[rev-vdW-DF2] Al₂IrHf(010) slab (Cmcm, orthorhombic), 19.1-Å-thick slab: work function = 3.80 eV
[MS0] Au₃Pd₄Y (Pmma, orthorhombic): density of states within about 0.4 eV of the Fermi level = 0.362 states/eV per atom
[DFT (r2SCAN)] Nb2O5 (C2/m), Cr substituting for Nb, 1 in 8 (remark: doubtful: it relaxed to a cell whose proportions differ from the given one's by over 8%): net spin moment of the cell = 1 μB, largest spin moment on one atom = 0.824 μB
[PBEsol+DMFT] Ag3Ni3TeO8 (C2/m): largest lasting moment of a d shell in the paramagnet = 1.825 μB, largest instantaneous moment of a d shell = 1.879 μB
[DFT (r2SCAN)] Pt₃MgO₆ (Cmmm, orthorhombic): lattice constant a = 7.094 Å, lattice constant b = 9.910 Å, lattice constant c = 3.187 Å
[AM05] Al₈NiCo₃Ru₄ (I4/mmm, tetragonal): density of states within about 0.4 eV of the Fermi level = 0.601 states/eV per atom
[hybrid DFT (HSE06)] CuBa₂O₂F (R3̄m, rhombohedral), neutral Ba-site vacancy (V(Ba)), 42-atom simulation cell (remark: doubtful: the run may have ended in a false, metastable or unconverged electronic or spin state): theoretical widest gap near the Fermi level = 2.110 eV, largest spin moment on one atom = 0.348 μB
[DFT (LDA)] Zn₃HgTe₄ (Pmn2₁, orthorhombic), S on the Te site (S(Te)) (site 1 of 3), 1 out of 16: theoretical widest gap near the Fermi level = 0.459 eV, theoretical gap between filled and empty levels = 0.459 eV
[HSE06+D3(BJ)] Ta₂SnPtSe₈ (P3m1, trigonal), neutral Ta-site vacancy (V(Ta)) (site 2 of 2), 36-atom simulation cell: density of states within about 0.4 eV of the Fermi level = 0.228 states/eV per atom
[DFT-PBEsol] PdCo₄(101̄0) slab (P3̄m1, trigonal), 8.8-Å-thick slab: net moment = 1.45 μB per atom
[GFN1-xTB (tight binding)] Mo₄TaS₁₀ (Cm, monoclinic), neutral S-site vacancy (V(S)) (site 5 of 10), 30-atom simulation cell: density of states within about 0.4 eV of the Fermi level = 0.404 states/eV per atom
[optB88-vdW] AuRbO (I4/mmm, tetragonal): volume = 23.7 Å³ per atom
[r2SCAN+rVV10] Zn₂SSe (Cm, monoclinic), neutral Se-on-S antisite defect (Se(S)) (site 2 of 4), 32-atom simulation cell, with respect to the elemental phases (remark: doubtful: it includes the strain energy of another functional's geometry): defect formation energy = 0.36 eV
[DFT (r2SCAN)] In₄Sc₄Y₅ (P1̄, triclinic), Ti on the Sc site (Ti(Sc)), 1 out of 8: substitution energy = 0.49 eV
[DFT-PBEsol] H₆Cu₃ZnO₆Cl₂ (P3̄m1, trigonal), Fe on the Cu site (Fe(Cu)), 1 out of 6: theoretical gap between filled and empty levels = 0.000 eV
[MACE-MPA-0 (machine-learned potential)] Al₂Ru₃Ti (P4/mmm, tetragonal), neutral Ru-on-Al antisite defect (Ru(Al)), 24-atom simulation cell, with respect to the elemental phases: defect formation energy = 2.22 eV
[hybrid DFT (HSE06)] SnCuPdPt (I4̄m2, tetragonal), Ga on the Pt site (Ga(Pt)), 1 out of 8: density of states within about 0.4 eV of the Fermi level = 0.316 states/eV per atom
[DFT (r2SCAN)] Ag3AsO4 (P-1), neutral As interstitial, 32-atom cell: largest shift of a host atom = 1.710 Å
[rev-vdW-DF2] KRbS (Pnma, orthorhombic), As on the S site (As(S)), 1 out of 8: net spin moment of the cell = 0.999 μB, largest spin moment on one atom = 0.321 μB
[OFR2] ZrSn2Se6 (P-3m1), neutral Se interstitial, 36-atom cell, from the pure elements (remark: doubtful: it includes the strain energy of another functional's geometry): defect formation energy = 1.46 eV
[optB88-vdW] Nb3WMo2, (010) film, about 8 Å thick ({100} on the underlying tetragonal axes), with Re for the outermost Mo: density of states within about 0.2 eV of the Fermi level = 1.067 states/eV per atom
[PET-OMAD-S (machine-learned potential)] Ir₆Te₃S (R3, rhombohedral): volume = 18.9 Å³ per atom
[r2SCAN+rVV10] Sc3FeGa3Sn2 (P-62m), neutral Fe-on-Sn antisite, 27-atom cell, from the pure elements: defect formation energy = 2.04 eV
[hybrid DFT (HSE06)] La2BiS (R-3m), Sr substituting for La, 1 in 14: substitution energy = 0.43 eV
[SevenNet-l3i5 (machine-learned potential)] Pd₃LaS₄ (Pm3̄n, cubic), neutral La-site vacancy (V(La)), 32-atom simulation cell, with respect to the elemental phases: defect formation energy = 6.50 eV
[hybrid DFT (HSE06)] KMnCl3 (P4/mbm), (100) surface, 3.4 Å film (remark: not the ground state): surface energy = 0.20 J/m²
[DFT (r2SCAN)] K2CuVSe4 (Fddd): volume = 27.7 Å³ per atom [expt.: volume 27.39 Å³/atom (293 K, diffraction)]
[rVV10] Ru₂Cl₅I (Amm2, orthorhombic), Sn on the Ru site (Sn(Ru)), 1 out of 8: substitution energy = -0.62 eV
[hybrid DFT (HSE06)] Zn₄S₃Te (Cm, monoclinic), neutral Te-site vacancy (V(Te)) (site 1 of 2), 32-atom simulation cell: mean outward shift of the defect site's first shell of neighbours = -0.150 Å, largest shift of a host atom = 0.734 Å
[hybrid DFT (HSE06)] CuAgCo (P2/m, monoclinic): theoretical band gap = 0.00 eV
[WC] Sc₂K₂TeSeS₂ (Cm, monoclinic): volume = 25.1 Å³ per atom
[DFT (r2SCAN)] Mg2Zn3S5 (I-4m2), (100) surface, 5.8 Å film: ionization potential = 6.03 eV